First-principles data

With r2SCAN meta-GGA, we obtain for AlBN2 in R3m, #160 (pressure: 6 GPa) a calculated smallest direct gap of 4.625 eV.

Calculations on PdAg2F6 in P-31m, #162 with HSE06 hybrid DFT yield a calculated smallest direct gap of 2.262 eV.

With PBE0@PBE, we obtain for SiSn in P6_3mc, #186 a calculated smallest direct gap of 1.361 eV.

Calculations on beta-cristobalite silica in I-42d, #122 (biaxially strained by +3% in the (100) plane) with DD-RSH-CAM yield a calculated smallest direct gap of 10.86 eV. Experiment gives unstrained SiO2 (P42/mnm) an optical gap of 8.75 eV (single crystal, 290 K, optical absorption threshold).

With M08-SO, we obtain for AuGaTe2 in P1 (+1% biaxial strain in the (001) plane) a calculated smallest direct gap of 2.932 eV.

Calculations on scheelite-type yttrium orthovanadate (biaxially strained by -2% in the (100) plane) with rev-vdW-DF2 yield a calculated smallest direct gap of 2.617 eV. When unstrained YVO4 (I41/amd) is measured, the band gap is 3.7 eV (phosphor host, Eu activated).

Calculations on CdGaSbS in R3m with DFT-LDA (remark: doubtful: the gap is so narrow that the bands may be crossed or inverted) yield a calculated smallest direct gap of 0.036 eV.

With DFT-LDA, we obtain for Na2PbS2 in P-3m1, #164 a calculated smallest direct gap of 1.707 eV.